Q: What does HSEsol give for magnesium cadmium zinc sulfide (Mg₂CdZn₂S₅) in R3m, #160?
A: The calculated band gap is 2.81 eV.

Task: estimate the HSE06@PBE result for an ultrathin sheet of ordered In₀.₂₅Ga₀.₇₅Se in Cm, #8 (layer count 2).
Answer: calculated band gap 1.95 eV

Task: estimate the HSE06@PBE result for beta-Si3N4 in P63/m.
Answer: calculated band gap 5.75 eV
Measurements on Si3N4 (amorphous) find a band gap of 5.0 eV (298 K).

Task: estimate the PBE result for HfSnO4 in I41/amd.
Answer: calculated band gap 2.54 eV

Q: What does HSEsol give for copper gallium aluminum oxide (Cu₂GaAlO₄) in Pnnm, #58?
A: The calculated band gap is 2.98 eV.
In the lab, CuAl0.5Ga0.5O2 (alloy, R-3m) shows a band gap of 2.84 eV (optical absorption).

Task: estimate the HSEsol result for Sn₇PbS₂Se₂Te₄ in P1, #1 (remark: doubtful: the gap is so narrow that the bands may be crossed or inverted).
Answer: calculated band gap 0.02 eV

Task: estimate the BLYP+D3(BJ) result for Al₅Sb₂PAs₂ in Cm, #8.
Answer: calculated band gap 1.24 eV

Q: What does r2SCAN+rVV10 give for an ultrathin sheet of 2H-tungsten telluride (layer count 2)?
A: The calculated band gap is 1.13 eV.
As measured, WTe2 (1T' monolayer, Pmn21) has a band gap of 0.06 eV (monolayer, film, ARPES).

Task: estimate the HSE06@PBE result for CsRbO2 in Imm2.
Answer: calculated band gap 3.37 eV

Task: estimate the PBEsol result for a slab model of the (110) surface of ordered Ga₀.₅Al₀.₅N (roughly 10 Å in thickness, corresponding to a {100} face of the cubic parent).
Answer: calculated band gap 0.67 eV

Task: estimate the HSE06@PBE result for the (110) surface plane of diamond (carbon) (3.8 Å slab, dangling bonds saturated with H).
Answer: calculated band gap 3.58 eV
In the lab, C (diamond, Fd-3m) shows a band gap of 5.47 eV (undoped).

Q: What does HSE06@PBE give for CdI2-type platinum(IV) oxide?
A: The calculated band gap is 2.79 eV.
When PtO2 (P-3m1) is measured, the band gap is 1.3 eV (film, optical).

Q: What does RPBE give for a (11-20)-oriented ordered Ta₀.₅Nb₀.₅C surface in P-6m2, #187 (slab thickness = 7.6 Å)?
A: The calculated band gap is 0.00 eV.

Q: What does r2SCAN give for a sheet of GeBiInTe4 in R3m (2 layers)?
A: The calculated band gap is 0.34 eV.

Task: estimate the revPBE+D3(BJ) result for a (110)-oriented ordered Sn₀.₅Si₀.₅O₂ surface in I4₁/amd, #141 (slab thickness = 7.0 Å).
Answer: calculated band gap 1.63 eV

Q: What does HSE06@PBE give for ordered Ge₀.₅Sn₀.₅O₂ in C2, #5?
A: The calculated band gap is 4.14 eV.

Q: What does LDA give for the (001) surface of TaW6 in C2/m (21.1 Å film)?
A: The calculated band gap is 0.00 eV.

Q: What does r2SCAN+rVV10 give for the (110) surface of zircon-type ScPO4 in I41/amd (4.7 Å film)?
A: The calculated band gap is 4.71 eV.
In the lab, bulk ScPO4 (I41/amd) shows an optical gap of 7.5 eV (powder, exciton peak in VUV luminescence excitation spectrum).

Q: What does GW (G0W0 from PBE) give for ordered In₀.₅Al₀.₅Te in P-6m2, #187?
A: The calculated band gap is 0.98 eV.

Q: What does HSE06 give for PbSiGe₃C₅ in R3m, #160?
A: The calculated band gap is 1.21 eV.

Q: What does HSE03 give for Be₃ZnSTeSe₂ in Cm, #8?
A: The calculated band gap is 2.39 eV.

Q: What does revPBE give for RDP (RbH₂PO₄) in P2₁/m, #11?
A: The calculated band gap is 5.26 eV.

Task: estimate the HSE06@PBE result for the (11-20) surface plane of lithium cadmium phosphide (Li₄CdP₂) in R-3m, #166 (slab thickness = 10.9 Å).
Answer: calculated band gap 1.46 eV

Task: estimate the vdW-DF-cx result for the (001) surface plane of tantalum niobium germanide (Ta₂NbGe₆) in C222, #21 (slab thickness = 20.3 Å).
Answer: calculated band gap 0.00 eV

Q: What does LDA give for Sc₂SeTe₂ in R-3m, #166?
A: The calculated band gap is 0.00 eV.

Q: What does rSCAN give for tin silicide (SnSi₅) in I-4m2, #119?
A: The calculated band gap is 0.44 eV.

Q: What does HSE06 give for a (11-20)-oriented 3R-copper indium oxide surface (slab thickness = 5.0 Å)?
A: The calculated band gap is 1.36 eV.

Task: estimate the PW91 result for the (001) surface of Zr2Ag in I4/mmm (11.9 Å film).
Answer: calculated band gap 0.00 eV

Task: estimate the PBE result for Ca₈P₂SbAsI₄ in P-1, #2.
Answer: calculated band gap 1.26 eV

Task: estimate the HSE06@PBE result for the (111) surface of antifluorite K2Se in Fm-3m (4.3 Å film).
Answer: calculated band gap 2.72 eV

Task: estimate the PBE result for a (0001)-oriented dhcp aluminium surface in P6₃/mmc, #194 (slab thickness = 7.1 Å).
Answer: calculated band gap 0.00 eV
Measurements on bulk Al (Fm-3m) find a band gap of 0 eV (a metal, no gap).

Task: estimate the LDA result for intermetallic Zr₃Al in Pm-3m, #221.
Answer: calculated band gap 0.00 eV
Measurements on Zr3Al (Pm-3m) find a band gap of 0 eV (a metal, no gap).